WNbCsO6 (Imma, orthorhombic) by DFT (r2SCAN) → volume per atom 16 Å^3/atom
face-centered cubic Rh by vdW-DF-C09 → volume per atom 14 Å^3/atom; vs lab value: volume 13.75 Å³/atom (diffraction)
face-centered cubic Al by DFT (r2SCAN) → volume per atom 16 Å^3/atom; vs lab value: volume 16.60 Å³/atom (diffraction)
Pt6GeGaSi (P-6, hexagonal) by optB88-vdW → volume per atom 16 Å^3/atom
Cd2Hg2Mg3ZnSe8 (Cm) by PET-MAD-S 1.6 (machine-learned potential) → volume per atom 27 Å^3/atom
Sn2GeSe6 (P-31m, trigonal) by PET-OMAD-S+D3(BJ) (machine-learned potential) (remark: doubtful: it relaxed to a cell whose proportions differ from the given one's by over 8%) → volume per atom 22 Å^3/atom
AuBr (P4_2/ncm, tetragonal) by r2SCAN+D3(BJ) → volume per atom 27 Å^3/atom; vs lab value: volume 28.02 Å³/atom (diffraction)
ordered Mg0.75Hg0.25F2 (P2/m, monoclinic) by SevenNet-l3i5 (machine-learned potential) → volume per atom 13 Å^3/atom
SnGe2Te3 (Cm, monoclinic) by SevenNet-l3i5 (machine-learned potential) → volume per atom 30 Å^3/atom
Hf3Sn3S6TeSe5 (P31m, trigonal) by PBE+D3(BJ) → volume per atom 24 Å^3/atom
Al2GaInP3As (Pm, monoclinic) by DFT (PBEsol) → volume per atom 22 Å^3/atom
NiFeB2 (Pmc2_1, orthorhombic) by PET-OMAD-S (machine-learned potential) → volume per atom 8 Å^3/atom
TlIn2SbS4 (I-42m) by DFT (PBE) → volume per atom 30 Å^3/atom
Ag4GeCS6 (Cm, monoclinic) by DFT (PBE) → volume per atom 24 Å^3/atom
Ru3Sb (Pm-3m, cubic) by MACE-MPA-0 (machine-learned potential) → volume per atom 15 Å^3/atom
galena (PbS) by PET-OMat-S (machine-learned potential) → volume per atom 27 Å^3/atom; vs lab value: volume 25.86 Å³/atom (120 K, diffraction)